First-principles data

Eu2MoO4(AsO4) (space group I-4) by HSE06 => calculated energy gap 0.18 eV
BiCu3S3 (space group P212121), on the r2SCAN structure by G0W0 from PBE => calculated energy gap 1.60 eV [measured: band gap = 1.2 eV (wittichenite)]
AlInAg2Se4 (space group I-4) by GW (G0W0 from r²SCAN) => calculated energy gap 1.91 eV
V4TlO10 (space group P-1) by r²SCAN+U => calculated energy gap 0.57 eV
Nb8Cu2O21 (space group C2/m) by GW (G0W0 from r²SCAN) => calculated energy gap 1.61 eV [measured: band gap = 1.65 eV (powder, UV-vis diffuse reflectance)]
La2Rh2O7 (space group Fd-3m) by HSE06 => calculated energy gap 0.68 eV
RuNiBa2Si2 (space group P-4m2) by r²SCAN+rVV10 => calculated energy gap 0.00 eV
Eu3SiO6 (space group Cmc21) by HSE06 => calculated energy gap 0.14 eV
zircon VDyO4, based on the r2SCAN crystal structure by G0W0 from r²SCAN (remark: 4f levels left out) => calculated energy gap 4.93 eV [measured: band gap = 3.65 eV (powder, diffuse reflectance)]
Sr4N2F5 (space group Immm) by HSE06 => calculated energy gap 0.68 eV
La2O2(SO4) (space group C2/c) by GW (G0W0 from r²SCAN) => calculated energy gap 7.62 eV [measured: band gap = 5.3 eV (monoclinic)]
VCuKCl5 (space group C2/c) by HSE06 => calculated energy gap 1.69 eV
V1.25Mn0.75O5 (space group Pmmn), random solid solution by HSE06 => calculated energy gap 2.37 eV
Cu2CdSiTeSe3 (space group Cm) by GW (G0W0 from r²SCAN) => calculated energy gap 1.40 eV
SnBeAg2Se4 (space group I-42m) by GW (G0W0 from HSE06) => calculated energy gap 1.21 eV
CuIn2AsTe2 (space group I-4m2) by GW (G0W0 from HSE06) => calculated energy gap 0.78 eV
CaNiO3 (space group P63mc) by GW (G0W0 from r²SCAN) => calculated energy gap 2.68 eV
CsVS3 (space group P-1) by HSE06 => calculated energy gap 1.59 eV
Cu3Li4NaF12 (space group Im-3) by HSE06 => calculated energy gap 0.52 eV
BaCu2S2 (space group I4/mmm) by GW (G0W0 from r²SCAN) => calculated energy gap 1.59 eV [measured: BaCu2S2 (α, Pnma): band gap = 2.3 eV]
Pa4MnO10 (space group I4/m) by HSE06 => calculated energy gap 0.27 eV
InAgS2 (space group Pna21) by GW (G0W0 from r²SCAN) => calculated energy gap 1.87 eV [measured: band gap = 1.96 eV (orthorhombic, single crystal)]
CoAg3F7 (space group P1) by HSE06 => calculated energy gap 1.28 eV
CuSrF6 (space group R-3m) by HSE06 => calculated energy gap 0.63 eV
In2CuAgS4 (space group I-4) by GW (G0W0 from r²SCAN) => calculated energy gap 1.15 eV
CaRbCs2F6 (space group Fm-3m) by HSE06 => calculated energy gap 0.12 eV
Ag2Ga2Se3S (space group C2) by GW (G0W0 from r²SCAN) => calculated energy gap 1.91 eV
skutterudite RhSb3, at the HSE06 geometry by G0W0 from HSE06 => calculated energy gap 0.13 eV
UK5O6 (space group C2/m) by HSE06 => calculated energy gap 1.12 eV
AlZn2CuTe4 (space group I-42m) by GW (G0W0 from r²SCAN) => calculated energy gap 2.48 eV
ScCeRb2Se4 (space group P2/m) by HSE06 => calculated energy gap 2.51 eV
KAg2RuBr8 (space group P-1) by HSE06 => calculated energy gap 0.13 eV